First-principles data

Formula, Space group, Case, experiment, Theory, Remark, Result
"InGaAs2(001) [zincblende (100)] deposited on ZnGeAs2(100), lattice match 3", -, -, -, r2SCAN+rVV10 with HSE06 band edges, not checked against measurements, valence offset (film less substrate) -0.03 eV; conduction offset (film less substrate) -0.49 eV
C20H26MnN4O12S2, P-1, -, -, r2SCAN + SOC, -, magnetic anisotropy constant 0.0024 MJ/m³; magnetic anisotropy energy 0.0089 meV per magnetic atom
NbO2I, Pnma, -, -, r2SCAN+rVV10, -, rms displacement along one axis at 298 K (Nb) 0.069 Å; rms displacement along one axis at 298 K (O) 0.094 Å; rms displacement along one axis at 298 K (I) 0.101 Å
Cd3Zn2TeSe4, Imm2, -, -, r2SCAN+rVV10, -, rms displacement along one axis at 0 K (Cd) 0.048 Å; rms displacement along one axis at 0 K (Zn) 0.050 Å; rms displacement along one axis at 0 K (Te) 0.043 Å; rms displacement along one axis at 0 K (Se) 0.045 Å
SrAg2GeS4, I222, -, -, DFT (r2SCAN), -, "rms displacement at 298 K (Ge, a) 0.092 Å; rms displacement at 298 K (Ge, b) 0.101 Å; rms displacement at 298 K (Ge, c) 0.101 Å; rms displacement at 298 K (S, a) 0.108 Å; rms displacement at 298 K (S, b) 0.114 Å; rms displacement at 298 K (S, c) 0.123 Å"
AgCu3Co4O12, Im-3, -, -, hybrid DFT (HSE06), -, calculated band gap 0.19 eV
W3Te2Se4, P-6m2, CB electrons, -, r2SCAN + SOC, "The undoped crystal's own electrons and holes change the coefficient by 10 μV/K or more up to 10¹⁸ per cm³ at 600 K and up to 10¹⁹ at 900 K, and the second set's often at heavier doping and lower temperature too. Those values hang on the gap, and on giving electrons and holes the same relaxation time. r2SCAN usually makes a gap too narrow. HSE06 gives these bands a gap of 0.77 eV", highest power factor over relaxation time (300 K) 10 ×10¹⁰ W/(m K² s); highest power factor over relaxation time (600 K) 29 ×10¹⁰ W/(m K² s); highest power factor over relaxation time (900 K) 49 ×10¹⁰ W/(m K² s)
Sr3P4(100) covered by RuSe2(100), -, -, -, r2SCAN+rVV10, -, work of separation 0.62 J/m²; interface dipole 1.01 eV
HoIr3B2, P6/mmm, -, -, DFT (r2SCAN), -, quadrupole coupling size (B) 0.315 MHz; highest NQR line (B) 0.157 MHz
WO2F, C2/c, -, -, hybrid DFT (HSE06), -, electronic permittivity 7.22; refractive index 2.69; birefringence 1.152; reflectance below the gap 0.209; electronic polarisability 9.53 Å³ per formula unit
Cu2ZnIn2S5, Cm, interstitial H, -, hybrid DFT (HSE06), -, transition level above valence band (+1/-1) 0.96 eV; transition level below conduction band (+1/-1) 0.20 eV
Pd2Ag5Au4, P2/m, -, -, DFT (r2SCAN), -, field gradient's asymmetry (Pd) 0.27
Sr2Ir2Si2B, C2/m, -, -, DFT (r2SCAN), -, quadrupole coupling size (Ir) 127 MHz; highest NQR line (Ir) 63.8 MHz
CaLaIrO6, P-31c, -, -, DFT (r2SCAN), -, mean field temperature 108 K; Curie Weiss temperature 107 K
Zr5Ni2Ir, I4/mcm, -, -, DFT (r2SCAN), -, quadrupole coupling size (Ir) 150 MHz; highest NQR line (Ir) 74.8 MHz
CuAsO4, C2/m, "W at the As position, in equilibrium with the host's decomposition products", -, r2SCAN+rVV10 with HSE06 band edges, -, formation energy with Fermi level in mid gap 1.03 eV
BaAuZn2Al, I4mm, -, -, DFT (r2SCAN), -, quadrupole coupling size (Au) 155 MHz; highest NQR line (Au) 77.4 MHz
InGaAs2(001)–Er3Si5 interface, -, -, -, r2SCAN with HSE06 band edges, this method failed a lab check: a barrier's change between two contacts on one III–V crystal; this method failed a lab check: a barrier's change between two nitrides or other such compounds on Si or Ge; 4f levels left out, electron barrier -0.36 eV; hole barrier 0.87 eV
Ag2GeSeS2, Cmc21, -, -, GW (G0W0@r2SCAN), -, calculated band gap 1.65 eV
Fe3Ga2, C2/m, -, -, DFT (r2SCAN), -, states at the Fermi level 0.47 per eV per atom
Ge3TeSe2, P21/m, CB electrons, -, r2SCAN + SOC, "The undoped crystal's own electrons and holes change the coefficient by 10 μV/K or more up to 10¹⁸ per cm³ at 300 K, up to 10¹⁹ at 600 K and up to 10²⁰ at 900 K, and the second set's often at heavier doping and lower temperature too. Those values hang on the gap, and on giving electrons and holes the same relaxation time. r2SCAN usually makes a gap too narrow. HSE06 gives these bands a gap of 0.42 eV", highest power factor over relaxation time (300 K) 19 ×10¹⁰ W/(m K² s); highest power factor over relaxation time (600 K) 48 ×10¹⁰ W/(m K² s); highest power factor over relaxation time (900 K) 74 ×10¹⁰ W/(m K² s)
InAsP (25% P)–In0.625Ga0.375As0.6875Sb0.3125 heterointerface (substrate: InAs0.75P0.25(001)), -, -, -, HSE06 + SOC, -, electron barrier from the first layer into the second 0.099 eV; calculated second layer's gap 0.245 eV
K2HgTeSe, P21/m, -, -, r2SCAN+rVV10, -, field gradient Vzz (Hg) 40.9 ×10²¹ V/m²; field gradient's asymmetry (Hg) 0.57; quadrupole coupling size (Hg) 383 MHz; highest NQR line (Hg) 202 MHz
Y4Au2Zn, R-3m, -, -, DFT (r2SCAN), -, field gradient Vzz (Au) -0.54 ×10²¹ V/m²; field gradient's asymmetry (Au) 0.00; quadrupole coupling size (Au) 7.18 MHz; highest NQR line (Au) 3.59 MHz
C16H13AuCl4N2, Pc, 197Au Mössbauer spectrum, -, r2SCAN+rVV10, -, quadrupole splitting (Au) -0.13 mm/s; field gradient Vzz (Au) -1.20 ×10²¹ V/m²; field gradient's asymmetry (Au) 0.52
HfPtAu, P4/nmm, recoil-free γ-ray resonance absorption by gold-197, -, DFT (r2SCAN), -, quadrupole splitting (Au) -1.86 mm/s; field gradient Vzz (Au) -17.6 ×10²¹ V/m²; field gradient's asymmetry (Au) 0.00
KIrH2Cl8, P-1, -, -, r2SCAN+rVV10, -, quadrupole coupling size (Ir) 486 MHz; highest NQR line (Ir) 266 MHz
Sr2CeHgS5, Cmc21, -, -, r2SCAN+rVV10, -, field gradient Vzz (Hg) 43.1 ×10²¹ V/m²; field gradient's asymmetry (Hg) 0.49; quadrupole coupling size (Hg) 403 MHz; highest NQR line (Hg) 209 MHz
rocksalt SmS, -, 4f electrons not frozen in the core, volume = 23.15 Å³/atom (diffraction), r2SCAN+U, -, volume 27.0 Å³/atom
Ag3HgCl6, P21/c, -, -, r2SCAN+rVV10, -, field gradient Vzz (Hg) 14.8 ×10²¹ V/m²; field gradient's asymmetry (Hg) 0.87; quadrupole coupling size (Hg) 139 MHz; highest NQR line (Hg) 77.6 MHz
CrPt2Cu, Pmmm, -, -, r2SCAN + SOC, -, magnetic anisotropy constant 2.62 MJ/m³; magnetic anisotropy energy 0.91 meV per magnetic atom
NiFeSe2, P-4m2, -, -, r2SCAN + SOC, -, "orbital moments (spins along c, Fe) 0.048 μB; orbital moments (spins along b, Fe) 0.068 μB"